First-principles data

With PET-OMAD-S (machine-learned potential), we obtain for Zn4Te2SSe [Amm2, No. 38] a volume of 24 Å³/atom. Calculations on HfCo2Si2 [I4/mmm, No. 139] with GGA-PBEsol yield a volume of 13 Å³/atom. Calculations on Al3InAs3Sb [Cm, No. 8] with SevenNet-l3i5+D3(BJ) (machine-learned potential) yield a volume of 26 Å³/atom. Calculations on Ti2PbBaO6 [Pmm2, No. 25] with GGA-PBE yield a volume of 14 Å³/atom. With SevenNet-l3i5 (machine-learned potential), we obtain for Ni2GeSi [Pmn21, No. 31] a volume of 13 Å³/atom. With MACE-MPA-0 (machine-learned potential), we obtain for Ta3ZrC4 [Pm-3m, No. 221] a volume of 12 Å³/atom. Calculations on IrTi3Hf4Si8 [Pm, No. 6] with GGA-PBEsol yield a volume of 15 Å³/atom. With vdW-DF2, we obtain for LaNbO4 [I41/a] a volume of 15 Å³/atom. Experimentally, LaNbO4 (C2/c) has a volume of 13.85 Å³/atom (diffraction). With GGA-PBEsol, we obtain for Al3GaInAs5 [Cm, No. 8] a volume of 24 Å³/atom. Calculations on Zn3Mg2O5 [Cm, No. 8] with MACE-MPA-0 (machine-learned potential) yield a volume of 12 Å³/atom. With GGA-PBEsol, we obtain for 3R-calcium disilicide a volume of 22 Å³/atom. Experiment gives CaSi2 (P-3m1) a volume of 22.25 Å³/atom (diffraction). Calculations on BiFeO3 [R3c] with PET-OMat-S (machine-learned potential) (remark: not the ground state) yield a volume of 13 Å³/atom. Experiment gives it a volume of 12.36 Å³/atom (296 K, diffraction). Calculations on YTeF [P4/nmm, No. 129] with GGA-PBE yield a volume of 21 Å³/atom. With PET-MAD-S 1.6 (machine-learned potential), we obtain for MgAg2La [Fm-3m, No. 225] a volume of 24 Å³/atom. With GGA-PBE, we obtain for SnInAu [C2/m, No. 12] a volume of 25 Å³/atom. Calculations on CdHgS2 [Cm] with rev-vdW-DF2 yield a volume of 26 Å³/atom.